Simulation summary

crystal; space group; system; functional; remark; result; experiment
orthorhombic lanthanum scandate; -; using the r²SCAN-relaxed structure; HSE06 with spin-orbit coupling; -; calculated energy band gap 5.82 eV; band gap = 6.0 eV (onset of optical conductivity)
lithium thiogallate (LiGaS2); Pna2_1; -; HSEsol; -; heat of formation -1.17 eV atom⁻¹; -
GdNO5H2; P2_1; -; PBE; -; atomic volume 10.7 Å³/atom; volume = 10.11 Å³/atom (296 K, diffraction)
CuCrO2; R-3m; -; optB86b-vdW; -; "elastic modulus C33 474 GPa; elastic modulus C44 31.3 GPa; elastic modulus C66 58.8 GPa"; C33 = 470 GPa (experimental value quoted from Aktas et al.)
MgCr2O4; Cmcm; -; PBEsol; in its own antiferromagnetic order; net magnetization 0.00 μB per atom; -
Cs2In2Te6O16; P-1; using the r²SCAN-relaxed structure; HISS; -; calculated energy band gap 4.91 eV; -
MgCs2Ge3Se8; P2_12_12_1; -; PBEsol; -; "cell length a 7.646 Å; lattice constant b 12.755 Å; c 17.661 Å"; a = 7.663, b = 12.724, c = 17.772 Å (293 K, diffraction, on the paper's own axes)
sillenite Bi12GeO20; -; -; vdW-DF2; -; cell length a 10.548 Å; a = 10.146 Å (cubic, 298 K)
Heusler MnRu2Ge; -; -; MS2; -; atomic volume 13.1 Å³/atom; -
Au2Hf; I4/mmm; -; LAK; -; heat of formation -0.47 eV atom⁻¹; -
Ni2MnIn; Fm-3m; -; PBE0; -; "μ_spin(Ni) 0.96 Bohr magnetons; μ_spin(Mn) 4.19 Bohr magnetons"; ordered moment = 0.34 μB (for Ni, 15 K, XMCD), ordered moment = 3.7 μB (for Mn, 15 K, XMCD)
thenardite (Na2SO4); Fddd; -; revPBE; of the electrons alone, at long wavelengths; "RI 1.47; birefringence magnitude 0.0145"; refractive index = 1.477 (thenardite, at 589 nm), size of the birefringence = 0.013 (thenardite)